First-principles data

When MoRuCoPtSi8 [No. 10] is calculated with WC, the calculated VBM–CBM gap is 0.00 eV.
We ran DFT-PBEsol on WMoSTe3 [Pm] and found that its calculated VBM–CBM gap is 0.50 eV.
When 3C-silicon carbide is calculated with GW (G0W0 from PBE), the calculated VBM–CBM gap is 2.21 eV. Experiment gives SiC (F-43m) a band gap of 2.2 eV (3C, bulk).
When Sc5InN6 [C2/m] is calculated with DFT-PBE, the calculated VBM–CBM gap is 0.65 eV.
We ran DFT-PBEsol on a sheet of GeSSe [No. 156] (1-layer) (remark: doubtful: the gap is so narrow that the bands may be crossed or inverted) and found that its calculated VBM–CBM gap is 0.03 eV.
We ran GLLB-SC on a WZ indium phosphide(10-10) slab (14.5-Å-thick slab) and found that its calculated VBM–CBM gap is 1.73 eV. As measured, InP (P63mc) has a band gap of 1.42 eV (nanostructure, 300 K, photoluminescence).
We ran PBE+D3(BJ) on HgSnSe3 [No. 156] and found that its calculated VBM–CBM gap is 0.00 eV.
When Pb2SnS2Se [No. 107] is calculated with PBEsol0, the calculated VBM–CBM gap is 1.64 eV.
When BaMgBO3F [No. 174] is calculated with DFT-PBE, the calculated VBM–CBM gap is 4.22 eV.
We ran DFT-PBEsol on ordered In0.75Ga0.25As [No. 38] and found that its calculated VBM–CBM gap is 0.00 eV. Measurements on In0.75Ga0.25As (alloy, F-43m) find a band gap of 0.57 eV (13 K, photoluminescence).
We ran revPBE on a BaAu2PbO4(010) slab [No. 12] (5.7-Å-thick slab) and found that its calculated VBM–CBM gap is 0.00 eV.
We ran revPBE on a PtHgPb4(100) slab [No. 97] (7.6-Å-thick slab) and found that its calculated VBM–CBM gap is 0.00 eV.
We ran HSEsol on BiSb (bismuth antimonide) [No. 11] and found that its calculated VBM–CBM gap is 0.00 eV.
We ran HSEsol on sodalite-type magnesium oxide and found that its calculated VBM–CBM gap is 4.35 eV. In the lab, MgO (magnesia, Fm-3m) shows a band gap of 7.8 eV.
We ran DFT-PBEsol on a hexagonal cadmium telluride(11-20) slab (6.9-Å-thick slab) and found that its calculated VBM–CBM gap is 1.83 eV. Experimentally, CdTe (P63mc) has a band gap of 1.47 eV (film, UV-Vis absorption).
When a (001) film of CsI (cesium iodide) (approximately 8 Å thick) is calculated with DFT-r2SCAN, the calculated VBM–CBM gap is 4.65 eV.